Computed values

delafossite copper gallium oxide
functional: DFT-r2SCAN
shear modulus: 66 GPa
Young's modulus: 177 GPa

TiPbCa2O6 (P2_1/c, No. 14)
functional: DFT-r2SCAN
shear modulus: 81 GPa
Young's modulus: 208 GPa

Sn2InON3 (R-3m, No. 166)
functional: DFT-r2SCAN
shear modulus: 88 GPa
Young's modulus: 225 GPa

Ti2SnO (P63/mmc)
functional: DFT-r2SCAN
shear modulus: 53 GPa
Young's modulus: 142 GPa

BeKAs (Pnma, No. 62)
functional: DFT-r2SCAN
shear modulus: 14 GPa
Young's modulus: 36 GPa

Zr2OsZn (Fm-3m)
functional: DFT-r2SCAN
shear modulus: 53 GPa
Young's modulus: 143 GPa

BePtTa (Pnma, No. 62)
functional: DFT-r2SCAN
shear modulus: 99 GPa
Young's modulus: 261 GPa

PtAlSbO6 (P42nm)
functional: DFT-r2SCAN
shear modulus: 117 GPa
Young's modulus: 302 GPa

Ta3B2C (Cmmm, No. 65)
functional: DFT-r2SCAN
shear modulus: 137 GPa
Young's modulus: 358 GPa

Cr5B6 (Cmmm, No. 65)
functional: DFT-r2SCAN
shear modulus: 228 GPa
Young's modulus: 539 GPa

SnIn2ZnN4 (Pmn2_1, No. 31)
functional: DFT-r2SCAN
shear modulus: 62 GPa
Young's modulus: 163 GPa

Ir2Mg2B (Immm, No. 71)
functional: DFT-PBEsol
shear modulus: 52 GPa
Young's modulus: 139 GPa

NiBe (Pm-3m)
functional: DFT-r2SCAN
shear modulus: 70 GPa
Young's modulus: 188 GPa
experimental value: Young's modulus = 186 GPa

CoTa3B5 (P-62c, No. 190)
functional: DFT-r2SCAN
shear modulus: 212 GPa
Young's modulus: 517 GPa

Mn2Ti4O (Fd-3m, No. 227)
functional: DFT-r2SCAN
shear modulus: 84 GPa
Young's modulus: 205 GPa

Hf2InBiO8 (P2, No. 3)
functional: DFT-PBEsol
shear modulus: 62 GPa
Young's modulus: 163 GPa